DFT results

Within DFT-LDA, the titanium oxide TiO2 (P3121, #152) is found to have a calculated minimum vertical band gap of 3.691 eV. In the lab, TiO2 (anatase, I41/amd) shows a smallest direct gap of 3.98 eV (experiment quoted from earlier work).
AlBN2 (R3m, #160) ((0001)-plane biaxial strain: +1%, cell clamped out of plane) was studied in DFT (PBEsol), where its calculated minimum vertical band gap equals 3.859 eV.